Simulation summary

Rh5CuAl4 (P4/mmm) by DFT-LDA -> computed band gap 0.00 eV
CaCrO4 (I41/amd), at 5 GPa by DFT (PBEsol) -> C33 224.0 GPa, C44 34.18 GPa, VRH Poisson's ratio 0.379, polycrystalline P-wave velocity 6.498 km/s, transverse elastic wave velocity in the polycrystal 2.865 km/s, Debye temperature derived from elastic moduli 411.6 K
2H delafossite silver aluminum oxide by WC (remark: doubtful: it includes the strain energy of another functional's geometry) -> formation energy -2.05 eV per atom
B2CS (I-42d) by DD-r2SCANH -> computed lowest direct band-gap energy E_dir 2.419 eV
Zr3In3Al2 (P-62m) by r2SCAN meta-GGA -> DOS within ~0.2 eV of E_F 0.575 states/eV per atom
MoPAs (Cmc21), under biaxial strain of -0.75% in the (001) plane by MACE-MPA-0 (machine-learned potential) -> E_strain 1.458 meV per atom, half-trace of the in-plane stress tensor (compression negative) -2.024 GPa
L10 TaIr, ε_[100] = +1%, uniaxial by DFT (PBEsol) -> lowest ω_opt(Γ) (< 0 if imaginary) 124.5 1/cm
GdGa3O6 (R3), ε_[0001] = -1.2%, uniaxial by DFT (PBEsol) -> mean strain normal to the load axis 0.270 %
Cs2MnI5Br (I4mm) by r2SCAN meta-GGA -> formation energy -1.29 eV per atom
La2Cu (I4/mcm) by PET-OMat-S (machine-learned potential) (remark: without LO-TO splitting) -> highest Γ-point phonon frequency 119 1/cm
Cs2AlH5 (P4/mmm) by DFT (PBEsol) -> C33 53.29 GPa, C44 20.81 GPa, VRH Poisson's ratio 0.188, polycrystalline P-wave velocity 3.527 km/s, transverse elastic wave velocity in the polycrystal 2.187 km/s, Debye temperature derived from elastic moduli 269.5 K
Ba2CdSb2 (Cmc21) by r2SCAN meta-GGA -> formation energy -1.08 eV per atom
CdBeZn2S4 (P3m1), +2.25% shear strain between [1-100] and [0001] by HSE06+BSE -> n at 589 nm including e–h interaction 2.550
NaCuC2 (P4/mmm) by rev-vdW-DF2 -> cell volume per atom 17.3 Å³ per atom
BaCuF4 (P4/mbm) by MVS -> electron band mass 2.97 m_e
orthorhombic zinc silicon nitride, +3.6% [001]/[100] shear strain by MS1 -> tangential stress 3.599 GPa
CaLa2ZrO6 (R3) by MACE-MPA-0+D3(BJ) (machine-learned potential) -> C44 50.61 GPa, VRH Poisson's ratio 0.294, polycrystalline P-wave velocity 5.705 km/s, transverse elastic wave velocity in the polycrystal 3.079 km/s, Debye temperature derived from elastic moduli 413.5 K
B2Al4P5As (P3m1) by DFT (PBEsol) -> cell volume per atom 17.8 Å³ per atom
GaSb (gallium antimonide), under 1.5 GPa pressure by PET-OMat-S (machine-learned potential) -> average κ_L at 300 K 25.26 W/m·K, average lattice thermal conductivity of the isotopically pure crystal at 300 K 25.93 W/m·K; vs measured: GaSb (F-43m) at ambient pressure: thermal conductivity 40 W/(m K) (300 K)
Sr2SF2 (P-3m1) by PET-MAD-S 1.6+D3(BJ) (machine-learned potential) -> modulus of rigidity (Hill average) 35.95 GPa, Hill Young's modulus E_H 90.56 GPa, C11 104.9 GPa, C12 37.40 GPa, C13 42.39 GPa, C33 111.4 GPa
Li2HfCl6 (lithium hafnium chloride) (R-3) by HSE06+BSE -> E_b (lowest direct exciton) 1.786 eV, lowest dipole-allowed exciton energy 4.117 eV, n at 589 nm including e–h interaction 1.962
Rb5LiSOTe (P4mm) by GW (G0W0 from HSE06) -> computed band gap 3.14 eV
Al5Ge (Cmmm) by vdW-DF-C09 -> DOS within ~0.2 eV of E_F 0.401 states/eV per atom
LaPdGa5 (P4/mmm) by DFT (PBEsol) -> K_0 82 GPa